First-principles data

marcasite-type ruthenium diarsenide in Pnnm, orthorhombic by BLYP -> unit cell dimension a 5.556 angstrom, cell length b 6.351 angstrom, c 3.106 angstrom; vs measured: a = 5.41, b = 6.17 Å (on the paper's own axes)
C15 ZrCr₂ in Fd3̄m, cubic by revPBE+D3 -> unit cell dimension a 7.034 angstrom; vs measured: a = 7.207 Å (C15 Cu2Mg type, high-temperature phase)
ErBiW₂O₉ in Pnma, orthorhombic by LAK -> unit cell dimension a 31.964 angstrom, cell length b 5.667 angstrom, c 3.992 angstrom; vs measured: a = 32.112, b = 5.64, c = 3.958 Å (293 K, diffraction, on the paper's own axes)
Lu₅Si₃ in P6₃/mcm, hexagonal by vdW-DF2 -> unit cell dimension a 8.326 angstrom, c 6.289 angstrom; vs measured: a = 8.21, c = 6.14 Å (Mn5Si3 type)
LaTi₂Al₂₀ in Fd3̄m, cubic by DFT-LDA -> unit cell dimension a 14.521 angstrom; vs measured: a = 14.771 Å (298 K, diffraction)
dysprosium ferrite in Pnma, orthorhombic by DFT-LDA -> unit cell dimension a 5.435 angstrom, cell length b 7.216 angstrom, c 4.985 angstrom; vs measured: a = 5.596, b = 7.629, c = 5.301 Å (293 K, diffraction, on the paper's own axes)
ferroelectric strontium bismuth niobium oxide by DFT-LDA -> unit cell dimension a 24.559 angstrom, cell length b 5.486 angstrom, c 5.482 angstrom; vs measured: a = 25, b = 5.506, c = 5.506 Å (diffraction, on the paper's own axes)
dinickel boride in I4/mcm, tetragonal by HSE06+D3 -> unit cell dimension a 4.847 angstrom, c 4.192 angstrom; vs measured: a = 4.99, c = 4.245 Å (CuAl2 type (C16), X-ray diffraction)
C15 CaAl₂ by vdW-DF3-opt2 -> unit cell dimension a 7.947 angstrom; vs measured: a = 8.035 Å (MgCu2 type)
silicon(IV) iodide in Pa3̄, cubic by revPBE+D3 -> unit cell dimension a 11.660 angstrom; vs measured: a = 11.9 Å (cubic, DI_1 type, single crystal)
AlB2-type chromium diboride by HSEsol -> unit cell dimension a 2.969 angstrom, c 3.046 angstrom; vs measured: a = 2.972, c = 3.083 Å (single crystal, single-crystal neutron diffraction)
monazite-type cerous phosphate by HSEsol -> unit cell dimension a 6.410 angstrom, cell length b 6.985 angstrom, c 8.135 angstrom, β angle 126.13 °; vs measured: b = 7.025 Å (powder X-ray diffraction, on the paper's own axes)
hexagonal InGaO3 in P63/mmc by AM05 -> unit cell dimension a 3.329 angstrom, c 12.075 angstrom; vs measured: a = 3.31, c = 12.039 Å (database record of J. Inorg. Nucl. Chem. 30)
Ti4O7 in P-1 by MS2 -> unit cell dimension a 5.622 angstrom, cell length b 6.888 angstrom, c 7.169 angstrom, unit-cell parameter α 63.55 °, β angle 70.64 °, lattice angle γ 75.03 °; vs measured: a = 5.593 Å (X-ray diffraction, on the paper's own axes)
PbO-type iron monoselenide by r2SCAN+D4 -> unit cell dimension a 3.919 angstrom, c 5.559 angstrom; vs measured: a = 3.773, c = 5.529 Å (tetragonal, LiOH type, Fe-rich, 43.8 at.% Se)
C15 HfCo₂ by AM05 -> unit cell dimension a 6.761 angstrom; vs measured: a = 6.896 Å (C15, 298 K)
marcasite-type osmium diphosphide in Pnnm, orthorhombic by DFT (PBE) -> unit cell dimension a 5.129 angstrom, cell length b 5.934 angstrom, c 2.947 angstrom; vs measured: a = 5.084, b = 5.874, c = 2.904 Å (single crystal, 120 K, single-crystal X-ray diffraction, on the paper's own axes)
diaspore (aluminium oxide hydroxide) by LAK -> unit cell dimension a 9.458 angstrom, cell length b 2.855 angstrom, c 4.442 angstrom; vs measured: a = 9.425, b = 2.845, c = 4.401 Å (diffraction, on the paper's own axes)
DyGG garnet by r2SCAN+D3 -> unit cell dimension a 12.233 angstrom; vs measured: a = 12.307 Å (garnet, 298 K)
beta-PbO2 in P42/mnm by SCAN -> unit cell dimension a 4.989 angstrom, c 3.407 angstrom; vs measured: a = 4.946, c = 3.379 Å (rutile)
Re₄Si₇ in Cm, monoclinic by PBE0 -> unit cell dimension a 23.090 angstrom, cell length b 3.125 angstrom, c 8.272 angstrom, β angle 92.83 °
Nd₁₀OSe₁₄ in I4₁/acd, tetragonal by vdW-DF3-opt2 -> unit cell dimension a 15.616 angstrom, c 20.638 angstrom; vs measured: a = 15.598, c = 20.629 Å (293 K, diffraction)
K₂PdSe₁₀ in Pbam, orthorhombic by LAK -> unit cell dimension a 8.622 angstrom, cell length b 17.003 angstrom, c 11.195 angstrom
1T-platinum disulphide by RPBE (remark: it relaxed far from the starting structure) -> unit cell dimension a 3.600 angstrom, c 7.446 angstrom; vs measured: a = 3.543, c = 5.039 Å (diffraction)
rock-salt lithium chloride by vdW-DF2 -> unit cell dimension a 5.199 angstrom; vs measured: a = 5.14 Å (rock-salt, 323 K, salt in PDMS foam, dry N2, partly dehydrated, in situ XRD)
perovskite lanthanum rhodium oxide by PBE0 -> unit cell dimension a 5.709 angstrom, cell length b 7.873 angstrom, c 5.503 angstrom; vs measured: a = 3.94 Å (perovskite, only a listed, on the paper's own axes)
MgS in F-43m by B3LYP -> unit cell dimension a 5.701 angstrom; vs measured: a = 5.62 Å (zincblende)
cerium(III) nitride in Fm3̄m, cubic by r2SCAN meta-GGA -> unit cell dimension a 5.088 angstrom; vs measured: a = 5.01 Å (NaCl type, structure type probable)
FeB-type hafnium monosilicide by r2SCAN meta-GGA -> unit cell dimension a 6.870 angstrom, cell length b 3.769 angstrom, c 5.225 angstrom; vs measured: a = 6.889, b = 3.772, c = 5.223 Å (diffraction, on the paper's own axes)
ferroelectric lithium metatantalate by BEEF-vdW -> unit cell dimension a 5.185 angstrom, c 13.974 angstrom; vs measured: a = 5.153, c = 13.755 Å (rhombohedral)
bütschliite K₂Ca(CO₃)₂ by HSE06 hybrid DFT -> unit cell dimension a 5.382 angstrom, c 18.462 angstrom; vs measured: a = 5.387, c = 18.16 Å (diffraction)
tantalum nickel sulfide in Cmcm, orthorhombic by r2SCAN+rVV10 -> unit cell dimension a 3.415 angstrom, cell length b 12.221 angstrom, c 15.107 angstrom; vs measured: a = 3.415, b = 12.146, c = 15.097 Å (orthorhombic, earlier experimental structure determination, on the paper's own axes)